Calculated properties

MoTi in Pm-3m, #221, (110) surface plane, 11.1 Å film / GGA-PBEsol / surface energy 2.30 J/m2
hafnium trisulfide (HfS3) in P2_1/m, #11, isolated sheet, 3 layers / DFT-LDA / ionization energy 6.04 eV
AlB2-type titanium diboride in P6/mmm, #191, (11-20) surface plane, 9.1 Å film / GGA-PBEsol / surface energy 4.43 J/m2
TiSiC2 in R3m, #160 / PET-MAD-S 1.6 (machine-learned potential) / lowest optical phonon at the zone centre (negative if imaginary) 196.1 cm⁻¹
ScAl in R-3m, #166, under +4.5% of biaxial strain in the (111) plane / RPBE / density of states within about 0.4 eV of the Fermi level 0.582 states/eV per atom
magnesia (MgO), (110) surface plane, 16.5 Å film / HSE03 / ionization energy 5.60 eV; vs experiment: MgO (Fm-3m): ionisation energy 6.7 eV (MIES)
ordered Sn0.25Si0.25Ge0.5O2 in Immm, #71 / GGA-PBEsol / formation energy -1.93 eV/atom
sinoite (disilicon dinitride oxide), arsenic substituting for oxygen (As(O)), 1 in 6 / LAK (remark: doubtful: it includes the strain energy of another functional's geometry) / substitution energy 7.14 eV
Pt2Al3 in P-3m1, #164, (10-10) surface plane, 14.6 Å film / vdW-DF-cx (remark: doubtful: it includes the strain energy of another functional's geometry) / surface energy 2.24 J/m2
ordered Mg0.75Zn0.25Se in R-3m, #166, neutral missing zinc atom (v(Zn)), 32-atom cell / GGA-PBEsol / mean outward shift of the defect site's first shell of neighbours 0.048 Å / largest shift of a host atom 0.057 Å
RuCoGeSi in P21 / MACE-MPA-0 (machine-learned potential) / shear modulus (Hill average) 100.6 GPa / Young's modulus (Hill average) 256.2 GPa / Poisson's ratio (Hill average) 0.273 / longitudinal speed of sound in a polycrystal 6.194 km/s / transverse speed of sound in a polycrystal 3.460 km/s / elastic Debye temperature 489.3 K
zinc metasilicate (ZnSiO3) in C2/m, #12 / MACE-MPA-0 (machine-learned potential) / volume 9.9 Å³/atom; vs experiment: ZnSiO3 (C2/c): volume 11.05 Å³/atom (diffraction)
HfPt2S6, isolated sheet / PBE0@PBE / ionization energy 7.19 eV
Al3GaSb4 in P-43m / GGA-PBEsol / lattice constant a 6.155 Å
anatase hafnia in I4_1/amd, #141, (100) surface plane, 7.9 Å film / PBE0@PBE / ionization energy 8.33 eV
ordered Hf0.5Zr0.5Br1.5Cl2.5 in P1, #1 / rVV10 (remark: doubtful: it includes the strain energy of another functional's geometry) / formation energy -1.90 eV/atom
Mg2SnO4 in Pbam, (100) surface, 7.8 Å film / GGA-PBEsol / electron affinity 4.80 eV
LiSiNO in Pca21, neutral O interstitial, 32-atom cell / GGA-PBE / largest shift of a host atom 0.436 Å
sodium bismuth fluoride (NaBiF4) in R-3m, #166, (11-20) surface plane, 8.2 Å film / PBEsol+D3(BJ) / surface energy 0.60 J/m2
ordered KCl0.5Br0.5 in R-3m, #166, (11-20) surface plane, 9.0 Å film / PBE+D3(BJ) / electron affinity 1.57 eV
Ta2VC3 in C2/m, Mo substituting for Ta, 1 in 10 / MACE-MPA-0 (machine-learned potential) / substitution energy 1.26 eV
SrCuSb in P6_3/mmc, #194, neutral missing antimony atom (v(Sb)), 24-atom cell / GGA-PBEsol (remark: doubtful) / density of states within about 0.4 eV of the Fermi level 0.246 states/eV per atom
Hf2SSe2Te in P3m1, I substituting for S, 1 in 4 / PBE+D3(BJ) (remark: doubtful) / density of states within about 0.4 eV of the Fermi level 0.260 states/eV per atom
MgSiN2 in R3m, C substituting for N (4-fold site), 12.5% C / RPBE / net spin moment of the cell 1 μB / largest spin moment on one atom 0.518 μB